First-principles data

InTe [R3m]
functional: HSE06+D3(BJ)
calculated band gap: 0.83 eV
experiment: InTe (tetragonal TlSe-type, I4/mcm): band gap = 0.4 eV (77 K, scanning tunnelling spectroscopy)

monoclinic K3RbIn2Sb2 [#6], in the K3RbAg2Sb2 lattice
functional: HISS
calculated band gap: 0.00 eV